crystal & space group & system & theory & remark & result & measured \\
\hline
intermetallic CdCuAg$_4$ & C2/m, #12 & - & DFT (LDA) & - & density of states within about 0.2 eV of the Fermi level 0.276 states/eV per atom & - \\
Ag$_2$AcBSe$_2$S$_2$ & C2, #5 & - & SevenNet-0 (machine-learned potential) & - & bulk modulus 54 GPa & - \\
vanadium selenide V$_2$Se & P4/nmm, #129 & - & rev-vdW-DF2 & - & calculated band gap 0.0 eV & - \\
Cd4S2SeTe & R3m & - & PET-OMAD-S (machine-learned potential) & - & lowest optical phonon at the zone centre (negative if imaginary) 24.70 cm⁻¹ & - \\
cristobalite-type AlPO$_4$ & I$\bar{4}$, #82 & +2.25% uniaxial deformation along [100], cell otherwise fixed & GAM & - & energy relative to the unstrained cell 1.128 meV/atom; uniaxial stress, positive in tension 1.663 GPa & - \\
RbPbSbCl6 & P312 & at 0.5 GPa & DFT-r2SCAN & - & calculated smallest direct gap 3.284 eV & - \\
Sc$_2$PBi & P6$_3$/mmc, #194 & - & HISS & - & density of states within about 0.2 eV of the Fermi level 0.184 states/eV per atom & - \\
intermetallic Au$_3$Pd & P6$_3$/mmc, #194 & - & AM05 & - & density of states within about 0.2 eV of the Fermi level 0.315 states/eV per atom & - \\
intermetallic YNi$_2$Ga & R$\bar{3}$m, #166 & - & DFT-PBEsol & - & resistivity times mean free path, ρλ (mean over directions) 9.034 10⁻¹⁶ Ω m²; resistivity times mean free path, ρλ (in the basal plane) 7.401 10⁻¹⁶ Ω m²; resistivity times mean free path, ρλ (along c) 16.17 10⁻¹⁶ Ω m²; Poisson's ratio (Hill average) 0.306; longitudinal speed of sound in a polycrystal 4.789 km/s; transverse speed of sound in a polycrystal 2.531 km/s & - \\
Y$_2$C electride & R$\bar{3}$m, #166 & (0001) plane strained biaxially by +0.8% & DFT-r2SCAN & - & volume 23 Å³/atom & unstrained Y2C (R-3m): volume = 22.71 Å³/atom (diffraction) \\
strontium lead copper oxide SrPbCu$_4$O$_4$ & I$\bar{4}$m2, #119 & - & DFT-HSE06 & - & formation energy -1.0 eV/atom & - \\
corundum V$_2$O$_3$ & R$\bar{3}$c, #167 & (11$\bar{2}$0)-plane biaxial strain: +2%, cell clamped out of plane & DFT-PBEsol & - & magnetic moment 0.4 μB/atom & - \\
intermetallic La$_3$FeBi & R3m, #160 & (0001) plane strained biaxially by +2% & AM05 & - & density of states within about 0.2 eV of the Fermi level 0.868 states/eV per atom; energy relative to the unstrained cell 8.287 meV/atom; mean in-plane stress, positive in tension 2.151 GPa & - \\
niobium zirconium nitride NbZrN & P4/nmm, #129 & - & SevenNet-l3i5 (machine-learned potential) & - & formation energy -0.8 eV/atom & - \\
wurtzite GaN & P6$_3$mc, #186 & sheared by +4.5% between the [0001] and [1$\bar{1}$00] axes & M06-SX & - & calculated smallest direct gap 3.459 eV & unstrained GaN (wurtzite, P63mc): band gap = 3.4 eV (optical) \\
intermetallic CuNi$_2$Al$_3$ & P4/mmm, #123 & - & PET-OMAD-S (machine-learned potential) & - & shear modulus (Hill average) 54.67 GPa; Young's modulus (Hill average) 145.4 GPa; elastic constant C11 171.2 GPa; elastic constant C12 131.3 GPa; elastic constant C13 127.7 GPa; elastic constant C33 167.0 GPa & - \\
Hg$_4$Zn$_2$Se$_5$Te & P3m1, #156 & (10$\bar{1}$0) plane strained biaxially by +2% & Stillinger-Weber (force field) & - & lowest optical phonon at the zone centre (negative if imaginary) 22.46 cm⁻¹ & - \\
inverse perovskite InSc$_3$N & - & - & WC & - & density of states within about 0.4 eV of the Fermi level 0.459 states/eV per atom & - \\
Tl$_2$AgRbBrCl$_3$ & Pm, #6 & - & DFT-r2SCAN & - & density 4.972 g/cm³; mean distance to the nearest neighbour 2.830 Å; lattice constant a 7.033 Å; lattice constant b 4.637 Å; lattice constant c 8.626 Å; β of the conventional cell 110.6 ° & - \\
tungsten aluminum carbide W$_2$AlC & P6$_3$/mmc, #194 & (10$\bar{1}$0) plane strained biaxially by -2.25% & DFT-HSE06 & without LO-TO splitting & highest zone-center phonon 738 cm-1 & - \\
intermetallic Ag$_2$CuZn & P4mm, #99 & - & DFT (LDA) & - & formation energy 0.0 eV/atom & - \\
zinc selenide ZnSe & P3m1, #156 & (0001) plane strained biaxially by +1% & DFT-r2SCAN & - & volume 23 Å³/atom & unstrained ZnSe (F-43m): volume = 22.55 Å³/atom (diffraction) \\
cadmium zinc oxide Cd$_2$ZnO$_3$ & Cc, #9 & P = 10 GPa & DFT (LDA) & - & volume 11 Å³/atom & - \\
zinc lead oxide ZnPb$_3$O$_4$ & Pmm2, #25 & - & DFT-r2SCAN & doubtful & hole mass (harmonic mean over directions) 1.433 m_e & - \\